lanthanum zinc titanate (space group #14) was studied in DFT (r2SCAN), where its phononic thermal conductivity κph parallel to the crystallographic a axis at room temperature from the BTE at the r2SCAN level equals 3.53 W/(m·K), its κ_lat,b (300 K, BTE, r2SCAN) equals 2.66 W/(m·K), its r2SCAN BTE lattice thermal conductivity along c at room temperature equals 3.48 W/(m·K), its phonon mean free path at 50% cumulative lattice thermal conductivity at room temperature (BTE, r2SCAN) equals 30.8 nm, its mean κ_lat at room temperature with no phonon–isotope scattering (r2SCAN phonon BTE) equals 3.16 W/(m·K) and its 4-phonon to total scattering rate ratio for heat-carrying modes (phonon BTE, r2SCAN, 300 K) equals 6.3 %.

SSc6Se2 (space group #14) was studied in DFT (r2SCAN), where its intrinsic resistivity at 300 K equals 151 uOhm cm.

Within DFT (r2SCAN), CaB2C6 (space group Fmm2) is found to have an electronic contribution to the dielectric constant from r2SCAN of 10.19.

calcium indium oxide (space group #227) was studied in DFT (r2SCAN), where its formation energy from the elements equals -2.3 eV atom⁻¹.

Experiment gives Cu2MgS4Si (Pmn21) a volume of 18.83 Å³/atom (293 K, diffraction). Cu2MgS4Si (space group #121) was studied in r2SCANh, where its volume per atom equals 19 Å^3/atom.

Within DFT (r2SCAN), Ti4ZnN2 (space group P63/mmc) is found to have a mass density of 5.30 g cm⁻³, an E_compound − E_competing phases of 52 meV per atom, a crystal binding energy relative to isolated atoms of 5.50 eV atom⁻¹ and a DOS(EF) of 0.45 per eV per atom.

Cl2KO4Sb3 (space group #38) was studied in perturbation theory (r2SCAN), where its ion-clamped dielectric constant passed to AMSET equals 4.8.

Within DFT (r2SCAN), the (213) surface of NaReO4 (space group I41/a) is found to have a surface energy σ of 0.2 J/m^2.